crystal  symmetry  case  functional  ρab (phonon-limited, 300 K) [μΩ cm]  phonon-induced electrical resistivity in the c direction at room temperature [μΩ cm]  λep  electron mean free path at room temperature [nm]  measured
Ni3CuSn2  P6/mmm  -  r²SCAN  14.94  3.719  0.131  22.13  -
Hf3TiC2N2  P-6m2  -  r²SCAN  60.88  30.20  0.573  4.447  -
TiNbMoSi  P4mm  on the lattice of TiNbMoGa  PBEsol  34.17  49.33  0.593  3.180  -
Ta4W2Mo3  P-3m1  -  r²SCAN  5.763  7.382  0.284  14.84  -
CdAg3  P-6m2  -  r²SCAN  4.101  3.347  0.242  27.04  -
CaAl4  I4/mmm  -  PBEsol  18.37  37.44  0.419  8.227  -
CaAuGaAl2  I4mm  -  r²SCAN  11.12  11.48  0.302  13.81  -
Sr2PdAgN  P4/mmm  -  r²SCAN  58.74  12.68  0.253  9.768  -
YZnBC  P4/nmm  -  r²SCAN  24.13  21.95  0.604  6.370  -
WRh2Al  P4/mmm  -  r²SCAN  9.163  5.771  0.217  24.18  -
LaAuCuGa  R3m  on the lattice of LaNiCuGa  PBEsol  36.93  134.3  1.103  3.735  -
ScZn2Al  P4/mmm  with the lattice vectors of ScZn2Ga  r²SCAN  14.48  13.02  0.443  7.013  -
Zn2Ag2Al  I4/mmm  -  r²SCAN  5.098  6.628  0.388  17.05  -
LaIrP  I4_1md  -  r²SCAN  104.2  102.4  0.829  2.087  electron–phonon coupling constant 0.67 (by McMillan's formula, review quoting the group's 2014 measurements)
NbRuSi  P4/nmm  with the lattice vectors of NbCoSi  r²SCAN  18.84  67.08  0.508  4.503  -
ordered Zr0.5Hf0.5Ru  P4/mmm  with the lattice vectors of ZrTaRu2  r²SCAN  5.851  7.683  0.146  36.81  -
ZrPd6Sb  P4/mmm  -  r²SCAN  40.51  58.80  0.426  4.535  -
MgNi2In  P4/mmm  -  r²SCAN  8.298  6.772  0.245  13.45  -
PtZnAg2  P4mm  with the lattice vectors of PtAuAg2  PBEsol  4.728  4.621  0.218  22.57  -
LaNi2As2  P-3m1  -  PBEsol  22.43  24.38  0.333  6.767  -
Sc2AuO2  I4/mmm  -  r²SCAN  17.72  1877  0.482  8.428  -
Ni2P  P-62m  -  PBEsol  37.13  37.13  0.432  3.747  resistivity 32 μΩ cm (293 K)
HfNi2Si2  I4/mmm  -  PBEsol  15.23  8.443  0.290  8.784  -
MgNi2Al  P6_3/mmc  -  r²SCAN  9.566  12.85  0.318  9.674  -